Calculated properties

formula & space group & case & theory & remark & result & experiment \\
\hline
Co4IrRu2 & No. 160 & - & PBEsol & - & near-Fermi-level density of states (DOS, window half-width ≈ 0.2 eV) 1.278 states/eV per atom; spin polarisation near the Fermi level -24.18 %; largest atomic spin magnetic moment 1.597 μ_B & - \\
Ru2ScP2 & No. 139 & neutral Ar interstitial, vs. pure elements, 25 atoms/cell & OFR2 & doubtful: it includes the strain energy of another functional's geometry & E_form 8.39 eV & - \\
Ti3Nb3Ge2Si & P-62m & - & PBEsol & - & average volume per atom 15.9 A^3/atom & - \\
ZnAuSrSi2 & No. 119 & neutral Au monovacancy, vs. pure elements, 25 atoms/cell & PET-MAD-S 1.6 (machine-learned potential) & - & E_form 1.31 eV & - \\
Ti4AuInC2 & P-6m2 & Al substituting for In, 1 in 4 & r2SCAN & - & a 3.088 Å; c 13.84 Å; ⟨d_NN⟩ (dopant site, 12-fold coordination) 3.030 Å; relative change in volume per atom -0.995 % & - \\
PdY2Se(11-20) & No. 166 & thickness t = 7.9 Å & TM & doubtful: it includes the strain energy of another functional's geometry & surface energy σ 1.16 J m-2 & - \\
Al5Co2 & No. 194 & neutral Co monovacancy (6-fold site), 28-atom simulation cell & r2SCAN & - & average outward displacement of the defect's nearest neighbors -0.080 Å; largest displacement of a host atom 0.095 Å & - \\
lacunar spinel GaV4Se8(001) & No. 216 & thickness t = 10.0 Å & HSE06 & - & magnetization M 0.54 μ_B/atom & - \\
RbLi2InCl6 & R-3 & (11-20) surface, 6.4 Å film & HSE06 & - & IP 8.08 eV & - \\
L21 AlMn2Ti & - & - & PBEsol+SOC & doubtful & magnetization M 0.74 μ_B/atom & - \\
Ag4CaP2 & No. 65 & neutral P monovacancy, vs. pure elements, 35 atoms/cell & SevenNet-l3i5 (machine-learned potential) & - & E_form 0.25 eV & - \\
Sn2PtIrMn2 & No. 115 & - & r2SCAN+rVV10 & - & near-Fermi-level density of states (DOS, window half-width ≈ 0.4 eV) 0.609 states/eV per atom; spin polarisation near the Fermi level -25.08 %; largest atomic spin magnetic moment 4.020 μ_B & MnPt0.5Ir0.5Sn (alloy, cubic half-Heusler, F-43m): ordered moment 3.17 μB (for Mn, 2 K, powder neutron diffraction) \\
BiScO3(001) & No. 14 & thickness t = 7.5 Å & HSE06 & - & ⟨d_NN⟩ 2.063 Å; vertical distance between the film's topmost and bottommost nuclei 6.078 Å; minimum interatomic distance 1.996 Å & - \\
Ir2BaB2 & No. 139 & neutral Ba monovacancy, 25-atom simulation cell & PBEsol & - & average outward displacement of the defect's nearest neighbors -0.010 Å; largest displacement of a host atom 0.230 Å & - \\
AlRe2 & No. 139 & - & HSE06 & - & computed bandgap 0.00 eV & - \\
KTeOF3 & No. 4 & In substituting for Te, 25% In doping & sX-LDA & doubtful & computed max. energy gap near E_F 4.301 eV & - \\
InCuMg2S4 & No. 121 & - & HSEsol & - & computed bandgap 2.38 eV & - \\
RhFe4Cr & No. 216 & neutral Fe-on-Rh antisite defect, 24-atom simulation cell & PBEsol & doubtful & near-Fermi-level density of states (DOS, window half-width ≈ 0.4 eV) 1.036 states/eV per atom; spin polarisation near the Fermi level 2.60 %; cell spin magnetic moment 22.8 μ_B; largest atomic spin magnetic moment 2.671 μ_B & - \\
V2Ti3C5 & - & (010)-cut slab, thickness ~8 Å, Cr replacing the outermost Ti atoms & HSE06 & - & computed bandgap 0.00 eV & - \\
RhCaN & No. 131 & Ga substituting for Rh, site fraction 1/8 & AM05 & - & near-Fermi-level density of states (DOS, window half-width ≈ 0.4 eV) 0.446 states/eV per atom & - \\
Al7As4Sb3 & No. 8 & neutral Sb-on-As antisite defect (site 1 of 4), 28-atom simulation cell & HSE06 & - & average outward displacement of the defect's nearest neighbors 0.140 Å; largest displacement of a host atom 0.176 Å & - \\
InIr2O6 & No. 162 & neutral O monovacancy, vs. pure elements, 27 atoms/cell & HSE06 & doubtful: it includes the strain energy of another functional's geometry & E_form 3.32 eV & - \\
Ni3Ta(10-10) & No. 194 & thickness t = 8.8 Å & LDA (VWN) & doubtful: it includes the strain energy of another functional's geometry & surface energy σ 2.79 J m-2 & - \\
Pt2La2Ge3 & No. 11 & As substituting for Ge (3-fold site), site fraction 1/12 & HISS & - & near-Fermi-level density of states (DOS, window half-width ≈ 0.4 eV) 0.291 states/eV per atom & - \\
Ti4AuGaC2 & P-6m2 & - & MACE-MPA-0 (machine-learned potential) & - & shear modulus (VRH average) 64.08 GPa; E_Hill 166.7 GPa; c11 241.4 GPa; c12 94.88 GPa; c13 87.47 GPa; c33 232.9 GPa & - \\
Al4NiIr2Ru & No. 99 & - & HSE06 & - & computed bandgap 0.00 eV & - \\
IrCaSr2 & No. 62 & neutral Ca monovacancy, 32-atom simulation cell & r2SCAN & - & near-Fermi-level density of states (DOS, window half-width ≈ 0.4 eV) 0.489 states/eV per atom & - \\
Cu7Pd3 & No. 12 & - & PBEsol & - & lowest optical phonon frequency at Γ (imaginary shown as negative) 80.19 cm⁻¹ & - \\
NbW6Mo5 & Immm & (001) surface, 13.4 Å film & r2SCAN+SOC & doubtful & near-Fermi-level density of states (DOS, window half-width ≈ 0.2 eV) 0.601 states/eV per atom & - \\
AgNa2AsS4 & No. 82 & neutral S-on-Ag antisite defect, vs. pure elements, 32 atoms/cell & MACE-MPA-0 (machine-learned potential) & - & E_form 0.98 eV & - \\
Sr2AuZn4Al3 & P-4m2 & - & r2SCAN & - & near-Fermi-level density of states (DOS, window half-width ≈ 0.4 eV) 0.403 states/eV per atom & - \\
NaC & Immm & (010) surface, 16.2 Å film & r2SCAN & - & EA 1.99 eV & - \\